Simulation summary

Formula  Space group  System  Theory  CBM effective mass [m_0]  measured
rhombohedral BaTiO$_{3}$  R3m, No. 160  under uniaxial strain of +0.8% in the [0001] direction  GGA-PBE  1.75  unstrained BaTiO3 (phase not stated): electron mass 10 m_e (smallest effective mass, slightly oxygen-deficient)
Ge$_{2}$N$_{2}$O  Cmc2$_{1}$, No. 36  (001)-plane biaxial strain: +1%  PW91  0.32  -
inverse spinel Cd$_{2}$SnO$_{4}$  Imma, No. 74  -  GLLB-SC  0.24  Cd2SnO4 (Fd-3m): electron mass 0.22 m_e (film, method of four coefficients)
SbPbBiO$_{6}$  P312, No. 149  -  mBJ  0.56  -